As measured, CoPd (phase not stated) has an ordered moment of 1.97 μB (for Co, neutron diffraction). With PBE, we obtain for CoPd in R-3m an electronic density of states near the Fermi level (within about 0.2 eV) of 1.162 states/eV per atom, a Fermi velocity averaged over the Fermi surface of 3.388 10⁵ m/s, a spin polarization ratio near the Fermi energy of -75.74 % and a largest on-site spin moment of 1.919 μ_B. With PET-OMat-S (machine-learned potential), we obtain for GaN in P-6m2 (remark: doubtful: it includes the strain energy of another functional's geometry) an energy difference ΔE with respect to the P63mc phase of 625.8 meV per atom. With MACE-MPA-0 (machine-learned potential), we obtain for H2CdSnO4 in Pm (remark: without LO-TO splitting) an ω_max(Γ) of 2463 cm⁻¹. When ReSSe (alloy, P-1) at ambient pressure is measured, the optical gap is 1.39 eV (exciton peak in optical absorption). Calculations on ReSSe in P6_3mc (under an applied pressure of 3 GPa) with LDA yield a calculated bandgap of 0.00 eV. With LDA, we obtain for SnMgO2 in P4mm (at 4 GPa) a calculated direct gap Eg,dir of 1.492 eV. Experiment gives unstrained SiC (4H, P63mc) a band gap of 3.26 eV (below 5 K). Calculations on 4H-silicon carbide (sheared by +2.4% between the [11-20] and [1-100] axes) with HSE06@PBE yield a calculated bandgap of 3.00 eV. Calculations on MoTa in Cmmm with r²SCAN yield a bulk elastic modulus of 235 GPa. Calculations on BiSH in P4/nmm with PBE+D3 yield an electron effective mass m* of 0.17 m₀. With PBEsol, we obtain for Ga5BAs6 in P3m1 (+3% biaxial strain in the (10-10) plane) an average in-plane normal stress (+ tensile, − compressive) of 4.274 GPa. With r²SCAN, we obtain for GeScSbSe4 in I-4m2 (-2.4% strain applied along the [001] axis) a cell volume per atom of 24.4 Å³/atom. With PBE+D3(BJ), we obtain for Sb2As2Se3Te3 in Pm a cell volume per atom of 27.6 Å³/atom. Calculations on NiPdCoMn in Pmmm with LDA yield an electronic density of states near the Fermi level (within about 0.2 eV) of 1.405 states/eV per atom, a Fermi velocity averaged over the Fermi surface of 2.208 10⁵ m/s, a spin polarization ratio near the Fermi energy of -13.48 % and a largest on-site spin moment of 3.064 μ_B.